Calculated properties

Calculations on tetragonal FeSmSi [P4/nmm] with PET-OMat-S (machine-learned potential) yield a V/N of 18.6 Å³/atom.
With PET-OMat-S (machine-learned potential), we obtain for tetragonal Sn₂Pt₂Y [I4/mmm] a V/N of 22.6 Å³/atom.
With r²SCAN, we obtain for rhombohedral In₂Sc₂C [R3̄m] a V/N of 20.2 Å³/atom.
Calculations on tetragonal Cs₂AgBiCl₆ (cesium silver bismuth chloride) [I4/mmm] with PBEsol yield a V/N of 30.3 Å³/atom. In experiments on Cs2AgBiCl6 (Fm-3m), the volume is 31.43 Å³/atom (293 K, diffraction).
Calculations on triclinic AlScAg₂STe₃ [P1] with HSE06 yield a V/N of 29.7 Å³/atom.
Calculations on TaMoCo6 [I4mm] with r²SCAN yield a V/N of 11.5 Å³/atom.
With HSE06, we obtain for orthorhombic AlCo₂Ti₂ [Immm] a V/N of 13.4 Å³/atom.
With PET-MAD-S 1.6 (machine-learned potential), we obtain for Hf3SiO [Cmcm] (at 1.5 GPa) a V/N of 15.6 Å³/atom.
With HSE06, we obtain for K2MgBr2Cl2 [I4/mmm] a V/N of 29.5 Å³/atom.
With PBEsol, we obtain for orthorhombic In₂Mn₃Si [Cmmm] a V/N of 15.1 Å³/atom.
With PBEsol, we obtain for Al6N4PAs [P3m1] a V/N of 13.5 Å³/atom.
Calculations on orthorhombic Hf₃B₄ [Immm] with PBEsol yield a V/N of 11.4 Å³/atom.